Simulation summary

Ba2Cu2In (Immm) by r²SCAN → frequency of the lowest Γ-point optical mode (negative values denote imaginary frequencies) 52.77 cm^-1
La2Co2GeSi (P4mm) by r²SCAN → frequency of the lowest Γ-point optical mode (negative values denote imaginary frequencies) 92.41 cm^-1
ordered CdSe0.4Te0.6 (I-4m2) by Hartree-Fock → calculated minimum vertical band gap 7.164 eV
Ag2CdGeS3Se (Cm) by GGA-PBEsol (remark: doubtful: the gap is so narrow that the bands may be inverted) → m_e* 0.06 m_0
NaAlTe2 (I-42d) by PET-MAD-S 1.6 (machine-learned potential) → average volume per atom 33.8 Å^3/atom
Sr2CuN2 (I4/mmm) by GGA-PBEsol → elastic stiffness c33 181.7 GPa, elastic stiffness c44 26.89 GPa, directionally averaged bare plasma frequency 2.622 eV, ħω_p,ab 2.888 eV, unscreened plasma frequency along c 1.988 eV, bulk resistivity × MFP, directional mean 18.91 10⁻¹⁶ Ω m²
Nb2TaMo3 (P2/m) by SevenNet-0 (machine-learned potential) → E_form -0.17 eV/atom
VSb4 (C2/c) by HSE (remark: doubtful: it relaxed to a cell whose proportions differ from the given one's by over 8%) → largest on-site spin moment 2.672 μ_B
GdPd2In (Fm-3m), +1% biaxial strain in the (001) plane by optB88-vdW+U → net magnetic moment μ 1.81 μB per atom
YAg2Zn2 (I4/mmm), -1.2% biaxial strain in the (110) plane by HSE (remark: without LO-TO splitting) → ω_max(Γ) 232 cm^-1
GaBP2 (P-4m2), +1% uniaxial strain along [001] by GGA-PBEsol → average volume per atom 15.5 Å^3/atom
Ti3Sn (Pm-3m) by r²SCAN → average volume per atom 17.9 Å^3/atom
Mg5PdAl (P4/mmm) by PET-OMat-S (machine-learned potential) → frequency of the lowest Γ-point optical mode (negative values denote imaginary frequencies) 117.5 cm^-1
Ag2CdPbS2Se2 (Fmm2), +3.6% shear strain between [100] and [010] by GGA-PBEsol (remark: without LO-TO splitting) → ω_max(Γ) 265 cm^-1
SO2 (Ama2) by DD-PBE0 → calculated minimum vertical band gap 8.084 eV
La2PdCu (P4/mmm) by HSE (remark: without LO-TO splitting) → ω_max(Γ) 117 cm^-1
MgHg2ZnSe4 (R3m) by GGA-PBEsol → average volume per atom 26.5 Å^3/atom
Cu2PbGeCl6 (R-3) by GW (G0W0 from HSE06) → calculated bandgap energy 3.37 eV
HfZrMoTe6 (P3m1) by HSE → calculated bandgap energy 0.00 eV
LiB (P6_3/mmc), on the lattice of IrB by HSE → calculated bandgap energy 0.00 eV
PtRh2Ga (Cmmm) by HSE03 → frequency of the lowest Γ-point optical mode (negative values denote imaginary frequencies) 42.52 cm^-1
PdNiGe (P4/nmm), -0.5% uniaxial strain along [001] by SevenNet-l3i5 (machine-learned potential) → strain energy 0.149 meV/atom, σ (uniaxial, tension positive) -0.702 GPa
ilmenite-type MgGeO3 by r²SCAN (remark: without LO-TO splitting) → ω_max(Γ) 714 cm^-1 [experimental value: highest zone-centre phonon 722 cm⁻¹ (powder, Raman and infrared spectroscopy)]
Cu2HgPbSe2Te2 (Fmm2) by GGA-PBEsol → Debye temperature (elastic) 164.5 K